Simulation summary

(11-20) Nb4ZnSnC2 surface in P-6m2, 6.3 Å film by DFT-HSE06 -> work function 3.72 eV
Nb3Ru in Cmcm, (001) surface, 9.0 Å film by DFT-r2SCAN -> work function 4.38 eV
(001) Hf2Sn surface in I4/mmm, 14.4 Å film by DFT-PBEsol -> work function 3.96 eV
(110) TaCo4Al5 surface in P4/mmm, 8.0 Å film by vdW-DF-cx -> work function 4.79 eV
Mg4Pd5Bi in P4/mmm, (110) surface, 9.1 Å film by DFT-r2SCAN -> work function 4.13 eV
(10-11) hexagonal close-packed ruthenium surface, 10.2 Å film by DFT-PBEsol -> work function 5.07 eV [observed: Ru (P63/mmc): work function 4.6 eV (metallic Ru on electrode surface)]
(10-10) YAgSn surface in P63mc, 16.2 Å film by DFT-r2SCAN -> work function 4.52 eV
Ba2YS3 in C2/m, (010) surface, 6.3 Å film by DFT-HSE06 -> work function 2.40 eV
(10-10) Sr2Au3Al6 surface in P-62m, 13.7 Å film by DFT-HSE06 -> work function 3.11 eV
(0001) Pt4B surface in R-3m, 21.0 Å film by vdW-DF3-opt2 -> work function 5.80 eV
MoIrAl, (001)-oriented slab, about 11 Å thick ({10-10} on the underlying hexagonal axes), with Ru for the outermost Al by DFT-HSE06 (remark: doubtful) -> work function 4.95 eV
VMnAl2 in F-43m, (110) surface, 16.6 Å film by DFT (LDA) (remark: doubtful) -> work function 4.76 eV
(001) HfPd8Al2 surface in Immm, 18.2 Å film by HSEsol -> work function 4.77 eV
(11-20) BaCu surface in R-3m, 8.7 Å film by DFT-PBEsol -> work function 2.57 eV [observed: BaCu (P63/mmc): work function 2.5 eV]
(100) MgZn2Al2 surface in I4/mmm, 11.6 Å film by DFT (LDA) -> work function 4.33 eV
La3ZnIn2 in P4/mmm, (110) surface, 8.0 Å film by HSE03+SOC -> work function 3.22 eV
BaRuZnP in P4/nmm, (100) surface, 4.0 Å film by DFT-HSE06 -> work function 3.14 eV
TiSbTe in Immm, (100) surface, 11.1 Å film by DFT-PBEsol -> work function 4.30 eV
BaNiZnAs2 in I-4m2, (100) surface, 8.2 Å film by vdW-DF -> work function 3.72 eV
(11-20) ordered InP0.8As0.2 surface in R-3m, 7.7 Å film by HISS (remark: doubtful) -> work function 5.03 eV
(001) HfTaGe surface in P4/nmm, 22.2 Å film by DFT-HSE06 -> work function 2.76 eV
Y4CSn2 in I4/mmm, (100) surface, 9.5 Å film by DFT-HSE06 -> work function 3.20 eV
(101) La3V2N6 surface in I4/mmm, 7.6 Å film by DFT-PBEsol -> work function 3.16 eV
TaFeTe2 in P3m1, isolated sheet, 2 layers by optB86b-vdW (remark: doubtful) -> work function 4.50 eV